Computed values

Q: What does PET-MAD-S 1.6 (machine-learned potential) give for wurtzite InAs in P6_3mc (-1% uniaxial deformation along [11-20])?
A: The atomic volume is 28.3 A^3/atom.
In the lab, unstrained InAs (F-43m) shows a volume of 27.79 Å³/atom (diffraction).

Task: estimate the GW (G0W0@r2SCAN) result for Li2ClI in I-42d ((001)-plane biaxial strain: -3%).
Answer: computed Eg (direct) 7.082 eV